1. InTeCl in Pnma, no. 62: HSE06+D3 calculated Eg 2.64 eV
2. β-Pb₃(PO₄)₂: r2SCAN+rVV10 calculated Eg 3.82 eV
3. LiSnN in P63mc: optB86b-vdW calculated Eg 1.02 eV
4. Zn2PtO4 in P4122: HSE06 calculated Eg 3.54 eV
5. BaNb2O6 in Pbcn: HSE06 calculated Eg 5.21 eV [experimental value: BaNb2O6 (C2221): band gap 3.84 eV (powder, diffuse reflectance)]
6. MgSeO4 in Cmcm: HSE06 calculated Eg 5.34 eV
7. ScAc₃O₆ in R3, no. 146: HSE06 calculated Eg 4.80 eV
8. Fr₂SnBi₂ in Cccm, no. 66: HSE06 calculated Eg 0.38 eV
9. Cu₉Ga₁₃S₂₄ in P4̄, no. 81: HSE06+D3 calculated Eg 1.98 eV
10. Ba₂PdTiO₆ in Fm3̄m, no. 225: HSE06 calculated Eg 2.09 eV
11. Pb₃SF₄ in P2/m, no. 10: PBEsol calculated Eg 1.58 eV
12. LuCuSeS in P21/m, no spin: r2SCAN+D4 calculated Eg 1.63 eV
13. Cs₂UO₄ in I4/mmm, no. 139: HSE06 calculated Eg 3.65 eV
14. Tl₃HgBr₅ in P4/mmm, no. 123: HSE06 calculated Eg 2.35 eV
15. Ba₂Mg(BO₃)₂ in R3̄m, no. 166: DD-r2SCANH with spin-orbit coupling calculated Eg 8.33 eV
16. Cs2NaBiCl6 in Fm-3m: DD-RSH-CAM with spin-orbit coupling calculated Eg 5.30 eV [experimental value: optical gap 3.42 eV (UV-vis absorption)]
17. RbInMo2O8 in P-3: r2SCAN+rVV10 calculated Eg 4.40 eV
18. BaBeAlI₇ in P1, no. 1: HSE06 calculated Eg 4.04 eV
19. Sc₂Sn₃S₇ in C2/m, no. 12: HSE06 calculated Eg 1.61 eV
20. GeCl3 in R-3: HSE06 calculated Eg 4.53 eV
21. (HF)₃(NF₃) in P2₁, no. 4: HSE06 calculated Eg 9.41 eV
22. Lu₂MgRu in P4/mmm, no. 123: r²SCAN calculated Eg 0.00 eV
23. Cd4Te6O13Cl6 in P-1: HSE06 calculated Eg 4.65 eV
24. KNa4Cl5 in R-3m: HSE06 calculated Eg 6.54 eV